formula	space group	system	method	V/N [Å^3/atom]	experiment
trigonal Al2In4P3Sb3	P3m1	-	PET-OMat-S (machine-learned potential)	29	-
trigonal Ga3N2P	P3m1	-1.2% (0001) biaxial strain	DFT-PBEsol	14	-
monoclinic hafnium tetrachloride	P2/c	-	DFT (LDA)	24	volume 27.35 Å³/atom (diffraction)
AgCu	P4/mmm	-	DFT (r2SCAN)	14	-